Q: What does HSE06 hybrid DFT give for rhombohedral CmH2At in R-3m?
A: The theoretical smallest direct gap is 2.91 eV and the theoretical E_gap with SO coupling is 1.96 eV.

Task: estimate the r²SCAN+rVV10 result for triclinic C18H17Cl2NO5 in P1.
Answer: electron effective mass m* 3.20 m_e

Q: What does r²SCAN+U give for tetragonal Ba1 Mn2 O5 Y1 in P4/mmm?
A: The highest spin moment in any atom-centred sphere is 3.68 μ_B.
In experiments on Ba1 Mn2 O5 Y1 (P4/nmm), the ordered moment is 3.91 μB (for Mn, powder neutron diffraction).

Task: estimate the r²SCAN+rVV10 result for rhombohedral Al1 Br1 La1 in R-3m.
Answer: heat of formation -1.3 eV atom⁻¹

Task: estimate the r2SCAN meta-GGA result for monoclinic Er3 S6 Sm1 in P2_1/m.
Answer: electron effective mass m* 0.71 m_e

Task: estimate the r²SCAN+U+rVV10 result for Hg3FeO2F6 in R-3m.
Answer: net spin moment 0.5 Bohr magnetons per atom

Task: estimate the r2SCAN meta-GGA result for tetragonal Hf2 Ni2 Pd1 in P4/mbm.
Answer: heat of formation -0.6 eV atom⁻¹

Q: What does HSE06 hybrid DFT give for orthorhombic Ca2 Cd1 O3 in Immm?
A: The theoretical smallest direct gap is 4.10 eV and the theoretical E_gap with SO coupling is 3.56 eV.

Q: What does r²SCAN+rVV10 give for monoclinic Pa3 Se8 Tl2 in C2/m?
A: The J_s is 0.027 T.

Task: estimate the r2SCAN meta-GGA result for TiGeSi in Fdd2.
Answer: bulk elastic modulus 135 GPa

Q: What does r²SCAN+rVV10 give for monoclinic C9H3Co2FO6 in C2/c?
A: The VB1–VB2 splitting in the spin channel of the VBM is 0.00 eV.

Q: What does r2SCAN meta-GGA give for cubic Cu1 Fe1 Pt1 Rh1 in F-43m?
A: The total DOS at the Fermi energy calculated with SOC is 0.29 per eV per atom and the cohesive energy with SOC is 4.95 eV atom⁻¹.

Q: What does r2SCAN meta-GGA give for tetragonal C1 Mg1 Mn1 Sc2 in P4/mmm?
A: The product of resistivity and electron mean free path along the least favourable axis is 25.9 ×10⁻¹⁶ Ω m².

Q: What does HSE06 hybrid DFT give for orthorhombic Cu1 Lu1 S4 Zr1 in Imma?
A: The theoretical band-gap energy is 0.8 eV.

Q: What does r2SCAN meta-GGA give for hexagonal F6 O1 Zn4 in P6_3mc?
A: The V_zz(O) is 1.15 ×10²¹ V/m², the asymmetry parameter of the electric field gradient at O is 0.00, the absolute value of the nuclear quadrupole coupling constant of oxygen is 0.709 MHz and the highest pure quadrupole resonance frequency of oxygen is 0.213 MHz.

Task: estimate the r²SCAN+rVV10 result for monoclinic Cl6 Cu1 Mg1 Rb1 in C2.
Answer: effective mass of holes at 6° to the a-axis 5.4 m_e and b-axis hole mass m_h,b 6.1 m_e

Q: What does r2SCAN meta-GGA give for tetragonal Mg4 Mn1 Rh5 in P4/mmm?
A: The elastic stiffness constant C11 is 202 GPa, the elastic stiffness constant C12 is 103 GPa, the elastic stiffness constant C13 is 101 GPa, the elastic stiffness constant C33 is 202 GPa, the elastic stiffness constant C44 is 86.0 GPa and the elastic stiffness constant C66 is 85.8 GPa.

Task: estimate the HSE06 hybrid DFT result for triclinic C28H40N2 in P-1.
Answer: theoretical band-gap energy 3.5 eV

Task: estimate the r2SCAN meta-GGA result for Hf5Sn3 in P63/mcm.
Answer: ⟨V_Bader⟩(Hf) 18.1 Å^3 and ⟨V_Bader⟩(Sn) 28.1 Å^3

Task: estimate the r²SCAN+rVV10 result for kalicinite (potassium acid carbonate).
Answer: elastic stiffness constant C11 39.2 GPa, elastic stiffness constant C12 19.5 GPa, elastic stiffness constant C13 34.4 GPa, elastic stiffness constant C22 57.3 GPa, elastic stiffness constant C23 24.1 GPa and elastic stiffness constant C33 55.6 GPa

Task: estimate the GW (G0W0@r²SCAN) result for orthorhombic O5 Ta1 V1 in Pnma.
Answer: theoretical band-gap energy 4.0 eV

Task: estimate the r²SCAN+rVV10 result for NbSbF10 in P-1.
Answer: electron effective mass m* 32.00 m_e

Q: What does r2SCAN meta-GGA give for orthorhombic Ge1 Mn1 Zr1 in Pnma (remark: metallic, and in good metals electrons carry most of the heat)?
A: The B/G ratio is 1.41, the longitudinal wave speed c_L is 5.75 km s⁻¹, the shear-wave speed c_s is 3.47 km s⁻¹, the v_m is 3.84 km s⁻¹, the Debye temperature (Θ_D) is 444 K and the amorphous limit of the lattice thermal conductivity is 1.1 W/(m·K).

Task: estimate the r2SCAN meta-GGA result for orthorhombic B2 Co2 Rh1 Y1 in Cmmm.
Answer: elastic shear modulus 127 GPa, E 318 GPa, Poisson's ratio σ 0.25, crystallographic density D_x 7.95 g/cm3, bulk modulus 210 GPa and universal elastic anisotropy index 0.18